Simulation summary

With LDA, we obtain for AlB2-type yttrium disilicide a volume of 18.0 Å^3/atom. Experimentally, YSi2 (P6/mmm) has a volume of 17.71 Å³/atom (diffraction).

Calculations on Ca2Pd2Ag (space group Immm) with PBEsol yield a volume of 21.2 Å^3/atom.